Calculated properties

CrPdFe3Ni (space group R3m, rhombohedral) by DFT (PBEsol) (remark: doubtful: the cells may be in different spin or electronic states, so their differences needn't come from the stated change) => ω_max(Γ) of the simulation cell 395.9 cm⁻¹, CrPdNi4–CrPdFe4 mixing energy (F-43m endmembers as reference) 7.949 meV per atom
MgYSn2 (space group P4/mmm), +1.5% shear strain between [001] and [110] by r2SCAN meta-GGA (remark: without LO-TO splitting) => highest optical phonon frequency at Γ 208 cm⁻¹
Mg3CdO4 (space group Cmmm, orthorhombic), under an applied pressure of 10 GPa by PET-OMat-S (machine-learned potential) => volume 10.1 Å³/atom
In2GaTeSe2 (space group P3m1, trigonal), [11-20] axis strained by +1.6%, remaining dimensions unchanged by r²SCAN+D3(BJ) => calculated band gap Eg 0.44 eV
MgYCo4 (space group F-43m, cubic) by rVV10 => volume 14.5 Å³/atom
CuSiSbS (space group R3m) by PET-OMAD-S (machine-learned potential) => volume 21.3 Å³/atom
In2BiSbSe4 (space group P2/m, monoclinic) by r²SCAN+SOC => calculated band gap Eg 0.00 eV
Au2TlBiCl6 (space group R-3, rhombohedral) by SG4 (remark: doubtful: it includes the strain energy of another functional's geometry) => formation energy -0.49 eV atom⁻¹
Nb4Co (space group I4/m, tetragonal), same cell size and shape as Nb4Rh by DFT (PBEsol) => density of electronic states g(E) within roughly 0.2 eV on either side of the Fermi level 0.964 states/eV per atom
δ-NbNi3, biaxial ε∥ = -0.8%, (010) plane by DFT (PBEsol) => volume 11.8 Å³/atom; vs lab value: unstrained NbNi3 (Pmmn): volume 12.32 Å³/atom (diffraction)
Rb2AuCuSe2 (space group C2/m, monoclinic) by r2SCAN meta-GGA => hole effective mass (harmonic mean over directions) 0.449 mₑ
SrZrO2Te (space group P4mm) by HSE06 hybrid DFT => calculated band gap Eg 1.85 eV
Ba2GaSbO6 (space group Fm-3m, cubic) by r2SCAN meta-GGA => compression modulus 161 GPa
BaS3 (space group Cmcm, orthorhombic) by r2SCAN meta-GGA => Debye temperature derived from elastic moduli 183.9 K
NaAgAsCl6 (space group C2, monoclinic) by r2SCAN meta-GGA (remark: doubtful: the average over energy may be far from the value at the Fermi level itself, and can even change the other way) => density of electronic states g(E) within roughly 0.2 eV on either side of the Fermi level 0.554 states/eV per atom
SrCrF6 (space group R-3m, rhombohedral) by DFT-LDA => calculated band gap Eg 0.00 eV